DFT results

Crystal; Space group; Case; Theory; Remark; Electron affinity [eV]; experiment
beta-Ge3N4; P63/m, #176; (0001) slab, 7.8-Å-thick slab; GGA-PBE; -; 5.31; -
Al6P3As2Sb; C2; (100) surface, 12.0 Å film; HSE03; -; 4.30; -
ThGeO4; I41/a; (001) surface, 14.3 Å film; r²SCAN+D3(BJ)-ATM; -; 2.49; -
HgZnS2; P3m1, #156; (11-20) slab, 7.9-Å-thick slab; GGA-PBEsol; -; 4.38; -
Th2CeO6; Immm, #71; (001) slab, 5.8-Å-thick slab; r²SCAN; -; 2.49; -
MgZn3O4; P3m1; (11-20) surface, 4.9 Å film; HSE06@PBE; -; 3.73; -
rutile ZnF2; P42/mnm; (001) surface, 7.8 Å film; LDA; -; 3.56; -
YSc4N5; I4/m; (001) surface, 9.1 Å film; LDA; -; 3.71; -
WMoS4; -; neutral W_Mo in a sheet, 36-atom simulation cell; PBE0; -; 3.71; -
Pb3SSeTe; I4mm; (100) surface, 8.7 Å film; HSE06; -; 3.73; -
SnGeBi4Te8; C2/m; sheet, 2 layers; LDA; -; 4.62; -
ScBiSb2Te6; Cm; sheet, 1 layer; LDA; doubtful; 4.82; -
MgZn2S2Se; I-4m2, #119; (100) slab, 4.0-Å-thick slab; GGA-PBE; -; 3.29; -
WMoTe4; -; 2D sheet; GGA-PBE; -; 3.54; -
zinc-blende ZnSe; F-43m, #216; (110) slab, 14.2-Å-thick slab; LDA; -; 4.52; electron affinity 4.12 eV ((110) face, photoemission ionisation energy minus band gap)
HfSiO4; F-43m; (110) surface, 5.9 Å film; LDA; -; 3.64; -
HfO2; -; (010) film, about 8 Å thick, with Zr for the outermost Hf; GGA-PBE; -; 1.61; -
cuprite Cu2O; -; (111) slab, 9.8-Å-thick slab; GGA-PBEsol; -; 4.28; Cu2O (Pn-3m): electron affinity 3.1 eV (approximate value)
SiO2; Pna21, #33; (010) slab, 14.2-Å-thick slab; r²SCAN; -; 3.76; SiO2 (amorphous): electron affinity 0.9 eV (300 K, approximate)
GaS; R-3m, #166; 2D sheet, 4-layer slab; LDA; -; 4.09; -
SnGeSi4; P3m1; (11-20) surface, 4.0 Å film, hydrogen-capped; GGA-PBE; -; 3.07; -
rock-salt MgS; Fm-3m, #225; (001) slab, 15.5-Å-thick slab; WC; -; 2.65; -
α-CuInSe2; -; (110) slab, 12.2-Å-thick slab; LDA; -; 4.70; CuInSe2 (I-42d): electron affinity 4.58 eV
cubic BaCl2; -; (111) slab, 12.8-Å-thick slab; PBE0@PBE; -; 1.17; -